Simulation summary

Sb2O3 (Fd-3m) by HSE06+D3 -> calculated band-gap energy 4.1 eV [lab value: band gap = 4.2 eV (senarmontite)]
Zn2MoO4(TeO3) (P21) by r2SCAN0 -> atomic volume 14 Å3/atom [lab value: volume = 14.14 Å³/atom (293 K, diffraction)]